DFT results

Ag₂InNd₂Sn in #156
functional: r2SCAN+rVV10
remark: 4f levels left out
theoretical band gap: 0.0 eV

Ba₂CsO₁₀Ta₃ in #123
functional: HSE06
theoretical band gap: 3.4 eV

BaCaGe in #62
functional: HSE06
theoretical band gap: 0.7 eV

spinel CdSc₂Se₄
functional: HSE06
theoretical band gap: 1.4 eV

Lu₃O₇Sb in #63
functional: DD-r2SCANH with spin-orbit coupling
theoretical band gap: 5.8 eV

ferroelectric LiTaO3 in R3c
functional: HSE06
theoretical band gap: 5.5 eV
lab value: band gap 4.8 eV (powder, UV-vis diffuse reflectance)

BrF₄₇Mo₈ in #107
functional: HSE06+D3
theoretical band gap: 3.5 eV

Rb2HgSnSe4 in I-42m
functional: HSE06
theoretical band gap: 2.4 eV

scheelite-type BaO₄W in #88
functional: DD-r2SCANH with spin-orbit coupling
theoretical band gap: 7.8 eV

SmInS3 in Pnma
functional: r2SCAN+rVV10
remark: 4f levels left out
theoretical band gap: 1.2 eV

Zn2SnGeAs4 in I-4
functional: HSE06
theoretical band gap: 0.8 eV

Mg₂Te₃Zn in #9
functional: HSE06
theoretical band gap: 2.9 eV

O₂V in #5
functional: HSE06
theoretical band gap: 1.8 eV
lab value: O2V (phase not stated): band gap 0.67 eV (semiconducting state, below transition)

N₃Ta₂ in #11
functional: OFR2
theoretical band gap: 0.0 eV

CuKTe in #194
functional: r2SCAN+rVV10
theoretical band gap: 1.1 eV

Rb2Cd3SnP4 in Cm
functional: HSE06+D3
theoretical band gap: 0.2 eV